{"compound": "InAl2SbAs2", "space_group": "No. 44", "method": "PET-OMAD-S+D3(BJ) (machine-learned potential)", "atomic volume [Å^3/atom]": 26}
{"compound": "ZrTa4C5", "space_group": "No. 71", "method": "DFT-PBE", "atomic volume [Å^3/atom]": 12}
{"compound": "C4Si", "space_group": "R-3m", "system": "neutral C vacancy (site 4 of 4), 70-atom cell", "method": "DFT (r2SCAN)", "remark": "doubtful: the moment doesn't fit the electron count, so bands are partly filled on this k-mesh", "cell spin magnetic moment [μ_B]": 2.444, "largest atomic spin magnetic moment [μ_B]": 0.299}
{"compound": "beta-Cu2HgI4", "space_group": "I-42m", "system": "(101) surface, 5.6 Å film", "method": "DFT-PBEsol", "surface energy σ [J/m^2]": 0.2}
{"compound": "ordered Ge1.5Sn0.5SiN4", "space_group": "No. 6", "method": "r²SCAN0", "calculated Eg [eV]": 4.8}
{"compound": "ordered Bi2Te2.5Se0.5", "space_group": "No. 160", "method": "r²SCAN+D3(BJ)", "remark": "doubtful: the cell and its end members may not have kept one structure", "excess enthalpy over a mechanical mixture of R-3m Bi2Te3 and R-3m Bi2Se3 [meV atom⁻¹]": 10.92}
{"compound": "ordered InSe0.5S0.5", "space_group": "No. 160", "system": "2D slab, 3 layers", "method": "PBE+D3(BJ)", "energy of cleavage [J/m^2]": 0.3}
{"compound": "Ba3SrSn4O12", "space_group": "Im-3m", "method": "rigid-ion Morse (force field)", "vt (polycrystal) [km/s]": 3.623, "elastic-constant Debye temperature TD [K]": 498.2}
{"compound": "W2MoCrN4", "space_group": "P-3m1", "method": "TPSS", "remark": "doubtful", "density of states N(E) averaged over approximately EF ± 0.4 eV [states/eV per atom]": 0.466}
{"compound": "Cd2SSe", "space_group": "P4/nmm", "system": "(100) surface, 10.0 Å film", "method": "DFT (LDA)", "work function [eV]": 4.9}
{"compound": "Al5GaPN5", "space_group": "No. 8", "method": "SevenNet-l3i5 (machine-learned potential)", "bulk modulus [GPa]": 160}
{"compound": "monoclinic ZrO2", "space_group": "P21/c", "system": "(010) surface, 7.8 Å film", "measured": "bulk ZrO2 (P21/c): band gap = 5.5 eV", "method": "PBE0@PBE", "calculated Eg [eV]": 4.2}
{"compound": "ordered Ga0.5Al0.5P", "space_group": "No. 31", "method": "rSCAN", "remark": "doubtful: it includes the strain energy of another functional's geometry", "E_form [eV atom⁻¹]": -0.6}
{"compound": "In2GaAs2Sb", "space_group": "No. 156", "method": "RPBE+D3", "density of states N(E) averaged over approximately EF ± 0.4 eV [states/eV per atom]": 0.084}
{"compound": "La2Ni2In(100) surface", "space_group": "No. 127", "system": "7.5 Å film", "method": "DFT (r2SCAN)", "work function [eV]": 2.6}
{"compound": "YInAl2N4(11-20) surface", "space_group": "No. 160", "system": "4.7 Å film", "method": "DFT-PBEsol", "electron affinity (EA) [eV]": 3.4}